PBEsol predicts that BeCdNCl (space group #156) (at 5 GPa) (remark: without LO-TO splitting) has a highest-frequency Γ mode without LO–TO splitting of 1138 1/cm. When InSe (P63/mmc) at ambient pressure is measured, the highest zone-centre phonon is 227 cm⁻¹ (micro-Raman at room temperature). PBE+D3(BJ) gives β-InSe (at 0.5 GPa) (remark: without LO-TO splitting) a highest-frequency Γ mode without LO–TO splitting of 228 1/cm. PBEsol predicts that Ge₃Si (space group #156) (remark: without LO-TO splitting) has a highest-frequency Γ mode without LO–TO splitting of 399 1/cm. PBE+D3(BJ) gives CdSnPBi (space group R3m) (on the lattice of CdSnPSb) (remark: doubtful: differences from other cells or methods may come from unequal k-meshes, smearings or other settings; without LO-TO splitting) a highest-frequency Γ mode without LO–TO splitting of 299 1/cm.